Computed values

In experiments on Co (Fm-3m), the volume is 11.13 Å³/atom (291 K, diffraction). SevenNet-l3i5 (machine-learned potential) predicts that fcc cobalt has a volume of 11 Å³ per atom.
PBE+D3(BJ) predicts that HfVS4 (C2/m) has a volume of 19 Å³ per atom.
LDA predicts that In₃Al (I4/mmm) has a volume of 23 Å³ per atom.
SevenNet-0 (machine-learned potential) gives Ta₂HfO₆ (P3̄m1) a volume of 11 Å³ per atom.